Computed values

We ran DFT-PBEsol on face-centered cubic Rh and found that its density is 12.53 g/cm³, its mean distance to the nearest neighbour is 2.681 Å, its lattice constant a is 3.792 Å and its mean distance from the Rh site to its 12 nearest neighbours is 2.681 Å. In experiments on it, the density is 12.41 g/cm³ (wrought metal) and a = 3.803 Å (296 K, X-ray diffraction).
We ran DFT-PBE on rhombohedral CsO$_3$Cl [R3m, no. 160] (+1.5% isotropic strain within the (11$\bar{2}$0) plane) (remark: doubtful) and found that its lattice constant c is 9.016 Å. Experimentally, unstrained CsO3Cl (R3m) has a = 6.424, c = 8.254 Å (298 K, X-ray diffraction).
We ran DFT-r2SCAN on orthorhombic ZrSiO$_4$ [Cmmm, no. 65] (under 6 GPa pressure) and found that its mean electron effective mass is 0.63 electron masses.
We ran PBE+U on CaVGeO5 [C2/c] and found that its formation energy is -2.68 eV per atom.
When a two-dimensional crystal of ordered In$_{0.5}$Ga$_{0.5}$S is calculated with WC, the mean electron effective mass is 0.21 electron masses.
We ran PET-OMat-S (machine-learned potential) on cubic ZnNiTi$_6$ [Pm$\bar{3}$, no. 200] and found that its shear modulus (Hill average) is 49.48 GPa, its Young's modulus (Hill average) is 129.4 GPa, its elastic constant C11 is 210.7 GPa, its elastic constant C12 is 62.83 GPa and its elastic constant C44 is 37.61 GPa.
When tetragonal NbLaSe$_4$ [I4$_1$/a, no. 88] (-3% isotropic strain within the (001) plane) is calculated with DFT-PBE, the lattice constant a is 6.544 Å, the lattice constant c is 15.86 Å, the density is 5.356 g/cm³, the mean distance to the nearest neighbour is 2.520 Å, the shortest distance from Nb to its first shell of neighbours is 2.414 Å and the longest distance from Nb to its first shell of neighbours is 2.414 Å.
When ZrCr3N4 [Cmmm] (at 9 GPa) is calculated with DFT-PBE, the longest distance from N to its first shell of neighbours is 2.198 Å and the change in volume is -3.625 %.
We ran DFT-r2SCAN on hexagonal CdS [P$\bar{6}$m2, no. 187] (remark: doubtful: it includes the strain energy of another functional's geometry) and found that its energy relative to the wurtzite structure is 307.8 meV/atom.
We ran PET-OMat-S+D3(BJ) (machine-learned potential) on berlinite-type GaPO$_4$ (+2.4% isotropic strain within the (0001) plane) and found that its energy relative to the unstrained cell is 3.183 meV/atom and its mean in-plane stress, positive in tension is 1.582 GPa.
We ran DFT-PBEsol on orthorhombic Co$_3$Rh [Cmmm, no. 65] and found that its theoretical band gap is 0.00 eV.
When InAlAsSb [R3m] is calculated with MACE-MPA-0 (machine-learned potential), the volume is 29.6 Å³ per atom.
We ran PET-MAD-S 1.6 (machine-learned potential) on příbramite (CuSbSe$_2$) (-2.4% isotropic strain within the (010) plane) and found that its energy relative to the unstrained cell is 5.875 meV/atom and its mean in-plane stress, positive in tension is -1.655 GPa.
When orthorhombic ordered Cs$_{0.5}$Li$_{0.5}$TaO$_3$ [Pmm2, no. 25] is calculated with DFT-PBEsol, the density is 5.575 g/cm³, the mean distance to the nearest neighbour is 1.976 Å, the lattice constant a is 3.829 Å, the lattice constant b is 7.595 Å, the lattice constant c is 6.121 Å and the mean distance from the Cs site to its 12 nearest neighbours is 3.351 Å.
When Ba2TiSnO6 [P4/mmm] (at 4 GPa) is calculated with DFT-PBEsol, the lattice constant a is 5.689 Å, the lattice constant c is 4.041 Å, the density is 6.822 g/cm³, the mean distance to the nearest neighbour is 2.153 Å and the mean distance from the Ba site to its 12 nearest neighbours is 2.849 Å.
When trigonal Sn$_2$GeSeTe$_2$ [P$\bar{3}$m1, no. 164] (-1.5% isotropic strain within the (10$\bar{1}$0) plane) is calculated with DFT (LDA), the energy relative to the unstrained cell is 3.867 meV/atom and the mean in-plane stress, positive in tension is -1.521 GPa.